DFT results

Formula & Space group & Case & experimental value & Method & Remark & Result \\
\hline
tetragonal TaHf6 & I4/mmm, no. 139 & - & - & PET-MAD-S 1.6 (machine-learned potential) & - & Hill shear modulus 34.09 GPa; Young's modulus E in the Hill approximation 90.16 GPa; elastic stiffness constant C11 143.9 GPa; elastic stiffness constant C12 54.19 GPa; elastic stiffness constant C13 73.01 GPa; elastic stiffness constant C33 88.98 GPa \\
Ti2SSeTe2 & R3m & - & - & r2SCAN+rVV10 & - & unit-cell parameter a 3.578 angstrom; c-axis lattice parameter 39.23 angstrom; mass density 5.290 g/cm^3; ⟨dNN⟩ 2.592 angstrom \\
hexagonal Sc3YN2 & P6_3/mmc, no. 194 & - & - & PET-OMat-S (machine-learned potential) & - & Hill shear modulus 42.30 GPa; Young's modulus E in the Hill approximation 109.5 GPa; elastic stiffness constant C11 208.8 GPa; elastic stiffness constant C12 72.16 GPa; elastic stiffness constant C13 16.67 GPa; elastic stiffness constant C33 182.3 GPa \\
UIrSi2 & Immm & - & - & r2SCAN meta-GGA & doubtful & Hill shear modulus 75.67 GPa; Young's modulus E in the Hill approximation 194.4 GPa; Poisson's ratio from the Hill-averaged bulk and shear moduli 0.285; longitudinal sound speed in the polycrystalline material 4.722 km s⁻¹; polycrystalline shear wave velocity 2.590 km s⁻¹; θD^el 328.6 K \\
triclinic AlPTe2Se2 & P1, no. 1 & - & - & MACE-MPA-0 (machine-learned potential) & - & bulk modulus 18 GPa \\
hexagonal Sc3CoAl3Ge2 & P-62m, no. 189 & - & - & HSE06 hybrid DFT & - & formation energy -0.76 eV atom⁻¹ \\
rhombohedral CsTcF6 & R-3m, no. 166 & under biaxial strain of +1.5% in the (0001) plane & - & DFT (PBEsol) & - & E_strain 0.108 meV per atom; average in-plane normal stress (+ tensile, − compressive) 0.307 GPa \\
tetragonal MnNi5Ga4 & P4/mmm, no. 123 & pressurized to 5 GPa & - & r2SCAN meta-GGA & - & near-Fermi-level density of states (DOS, window half-width ≈ 0.2 eV) 0.481 states/eV per atom; spin polarization near the Fermi level -15.87 %; max. atomic spin moment ms 3.793 μB \\
triclinic C6H7FO3 & P1, no. 1 & pressurized to 2 GPa & - & r2SCAN+rVV10 & - & CBM effective mass 2.06 m0 \\
Pt2SSe3 & - & two-dimensional structure, keeping the Ge2SSe3 lattice & - & HSE03 & doubtful & electron affinity (EA) 4.42 eV \\
cubic NiO & Fm-3m, no. 225 & +1.6% equibiaxial strain in (001), other strain components zero & unstrained NiO (Fm-3m): optical gap = 3.8 eV (at an unstated temperature, by optical reflectance) & WC & not the ground state & calculated VBM–CBM gap 0.00 eV \\
monoclinic C12Br8N4S2 & C2/m, no. 12 & keeping the C12Cl8N4S2 lattice & - & HSE06+D3(BJ) & doubtful: the gap is so narrow that the bands may be crossed or inverted & calculated minimum vertical band gap 0.047 eV \\
orthorhombic Sr2CaNAs & Imma, no. 74 & - & - & DFT (PBEsol) & - & mean atomic volume 24.1 Å³ per atom \\
rhombohedral TiNb3CN3 & R3m, no. 160 & -4.5% equibiaxial strain in (10-10), other strain components zero & - & DFT (PBEsol) & - & near-Fermi-level density of states (DOS, window half-width ≈ 0.2 eV) 0.367 states/eV per atom; E_strain 110.1 meV per atom; average in-plane normal stress (+ tensile, − compressive) -42.07 GPa \\
orthorhombic NbSn2 & Fddd, no. 70 & - & volume = 22.19 Å³/atom (diffraction) & DFT (PBEsol) & - & mean atomic volume 21.9 Å³ per atom \\
C3H12AlN & R3m & +2.4% biaxial strain in the (11-20) plane & - & v2-sregTM & - & CBM effective mass 1.65 m0 \\
Ba2LaSbO6 & R-3 & -0.5% biaxial strain in the (0001) plane & - & rSCAN & - & mean atomic volume 16.0 Å³ per atom \\
trigonal ZrTa5C4 & P3m1, no. 156 & - & - & SCAN & - & near-Fermi-level density of states (DOS, window half-width ≈ 0.2 eV) 0.541 states/eV per atom \\
orthorhombic Cu2GaBSe4 & Ama2, no. 40 & - & - & PET-MAD-S 1.6 (machine-learned potential) & - & formation energy -0.34 eV atom⁻¹ \\
orthorhombic W2MoCo3 & Pmm2, no. 25 & under biaxial strain of -2.4% in the (010) plane & - & DFT (PBEsol) & - & near-Fermi-level density of states (DOS, window half-width ≈ 0.2 eV) 1.150 states/eV per atom; E_strain 12.03 meV per atom; average in-plane normal stress (+ tensile, − compressive) -6.491 GPa \\
orthorhombic Nb6MoOs & Pmmm, no. 47 & - & - & MACE-MPA-0 (machine-learned potential) & - & bulk modulus 245 GPa \\
orthorhombic CuAlTe2 & Pmn2_1, no. 31 & - & CuAlTe2 (I-42d): band gap = 2.06 eV (approximate) & HSE06 hybrid DFT & - & calculated VBM–CBM gap 0.97 eV \\
rhombohedral KNbO3 & R3m & -1.5% biaxial strain in the (11-20) plane & - & r2SCAN meta-GGA & doubtful & harmonic mean of the directional hole effective masses 1.538 m0 \\
orthorhombic In3GaAs2Sb2 & Pmm2, no. 25 & under biaxial strain of +1.5% in the (001) plane & - & HSE06 hybrid DFT & - & calculated minimum vertical band gap 0.172 eV \\
SrSiO3 & Pm-3m & -1.5% biaxial strain in the (001) plane, other dimensions held & - & rSCAN & doubtful & harmonic mean of the directional hole effective masses 0.922 m0 \\
orthorhombic SnTiVN4 & Cmc2_1, no. 36 & - & - & PET-OMat-S (machine-learned potential) & - & Hill shear modulus 98.17 GPa; Young's modulus E in the Hill approximation 249.1 GPa; Poisson's ratio from the Hill-averaged bulk and shear moduli 0.269; longitudinal sound speed in the polycrystalline material 7.089 km s⁻¹; polycrystalline shear wave velocity 3.987 km s⁻¹; θD^el 603.0 K \\
orthorhombic TaNbW2 & Pmmm, no. 47 & under biaxial strain of -1.5% in the (001) plane & - & SevenNet-0 (machine-learned potential) & - & E_strain 5.552 meV per atom; average in-plane normal stress (+ tensile, − compressive) -3.542 GPa \\
trigonal Pb2Cd6S7Se & P3m1, no. 156 & - & - & DFT-LDA & doubtful: it includes the strain energy of another functional's geometry & formation energy -0.54 eV atom⁻¹ \\
MgCrFe2B4 & Pmmm & - & - & DFT (PBEsol) & - & magnetic moment 0.26 Bohr magnetons per atom \\
Nb4MoSi3C8 & P3m1 & - & - & DFT (PBEsol) & - & mean atomic volume 12.4 Å³ per atom \\
trigonal Nb2MoSe4Te2 & P3m1, no. 156 & under uniaxial strain of -0.5% in the [1-100] direction & - & r2SCAN+rVV10 & - & unit-cell parameter a 3.476 angstrom; c-axis lattice parameter 20.65 angstrom; mass density 6.533 g/cm^3; ⟨dNN⟩ 2.639 angstrom; shortest Mo nearest-neighbour distance 2.711 angstrom; longest center-to-vertex distance in the Mo coordination polyhedron 2.716 angstrom \\
orthorhombic TiNiGeSi & Pmn2_1, no. 31 & - & - & r2SCAN meta-GGA & - & mean atomic volume 13.6 Å³ per atom \\